{"compound": "Hf2AgN", "space_group": "P63/mmc", "system": "(0001) surface", "method": "the study of adsorption in HSE06+D4 (starting from r2SCAN's structures)", "adsorption energy of O by HSE06+D4 [eV]": -3.37, "adsorption energy of S by HSE06+D4 [eV]": -3.86, "adsorption energy of O less that of S by HSE06+D4 [eV]": 0.49}
{"compound": "monoclinic Gd2Si4CN6", "space_group": "P21/c, #14", "method": "PBEsol ΔSCF, scaled to measurement", "estimated energy of Ce³⁺'s lowest 4f-5d absorption [eV]": 2.62}
{"compound": "triclinic TiAl15Y16O48", "space_group": "P-1, #2", "system": "(1-10) surface plane", "method": "r2SCAN", "surface energy [J/m²]": 1.65}
{"compound": "Sr4ZnO5", "space_group": "I4", "method": "G0W0@r2SCAN", "calculated excess of the least direct gap over the band gap by G0W0, before the exciton [eV]": 0.05}
{"compound": "rhombohedral In3YS6", "space_group": "R3, #146", "method": "r2SCAN", "calculated band gap [eV]": 1.68}
{"compound": "orthorhombic Ca2SiSe4", "space_group": "Pnma, #62", "method": "the study of doping limits (r2SCAN+rVV10, against HSE06's band edges)", "p-type doping limit above the valence-band top [eV]": 0.07}
{"compound": "rhombohedral In3Se2S2", "space_group": "R-3m, #166", "method": "r2SCAN", "net moment [μB per atom]": 0.00}
{"compound": "Ba2YGaTe5", "space_group": "Cmc21", "system": "(010) surface", "method": "r2SCAN", "ionization potential [eV]": 5.01}
{"compound": "rhombohedral Sn2Hf5", "space_group": "R-3m, #166", "method": "r2SCAN", "density [g/cm³]": 12.34, "energy above competing phases [meV/atom]": 126, "cohesive energy [eV/atom]": 5.68, "states at Fermi level [per eV per atom]": 0.93}
{"compound": "monoclinic FeCd7Ag16Si8O32", "space_group": "C2, #5", "method": "r2SCAN", "energy of formation [eV per atom]": -1.48}
{"compound": "rhombohedral SnCd2O4", "space_group": "R-3, #148", "system": "(01-12) surface plane", "method": "r2SCAN", "surface energy [J/m²]": 0.86}
{"compound": "CoZr31N32", "space_group": "Pm-3m", "method": "r2SCAN", "density [g/cm³]": 7.21, "energy above competing phases [meV/atom]": 29, "cohesive energy [eV/atom]": 7.10, "states at Fermi level [per eV per atom]": 0.29}
{"compound": "triclinic Ga31YO48", "space_group": "P1, #1", "system": "(01-1) surface plane", "method": "r2SCAN", "surface energy [J/m²]": 1.46}
{"compound": "tetragonal Co5HfSc4", "space_group": "P4/mmm, #123", "method": "r2SCAN", "energy of formation [eV per atom]": -0.33}
{"compound": "trigonal Ca2BaO3", "space_group": "P-3m1, #164", "system": "point defect Mg_Ca", "method": "r2SCAN, against HSE06's band edges", "defect's donor level, below the conduction-band bottom [eV]": 3.29, "defect's deepest level, from the nearer band edge [eV]": 0.58}
{"compound": "triclinic MoNb2O8", "space_group": "P1, #1", "method": "HSE06", "calculated band gap [eV]": 3.26}
{"compound": "monoclinic Sc15NiZn8O32", "space_group": "C2/m, #12", "method": "HSE06", "density [g/cm³]": 4.46, "energy above competing phases [meV/atom]": 43}
{"compound": "tetragonal Tl8Ba", "space_group": "I4/mmm, #139", "system": "(301) surface plane", "method": "r2SCAN+rVV10", "work function [eV]": 3.46}
{"compound": "Mg2ZnO3", "space_group": "P-3m1", "system": "interstitial Ni", "method": "r2SCAN, against HSE06's band edges", "defect's donor level, below the conduction-band bottom [eV]": 1.45, "defect's deepest level, from the nearer band edge [eV]": 2.12}
{"compound": "antiperovskite AlLa3N", "space_group": "Pm-3m, #221", "method": "isotropic Eliashberg theory in r2SCAN", "superconducting temperature by isotropic Eliashberg theory in r2SCAN [K]": 0.1}
{"compound": "orthorhombic AlZnCsF6", "space_group": "Pnma, #62", "method": "HSE06", "calculated band gap [eV]": 7.62}
{"compound": "TiP-type HfP", "space_group": "P63/mmc, #194", "method": "r2SCAN", "bulk modulus [GPa]": 153}
{"compound": "monoclinic Ti3Pb2O8", "space_group": "C2/m, #12", "method": "r2SCAN", "shear modulus [GPa]": 38, "Young's modulus [GPa]": 97}
{"compound": "orthorhombic Al2Ca3Si2", "space_group": "Immm, #71", "method": "r2SCAN", "energy of formation [eV per atom]": -0.50}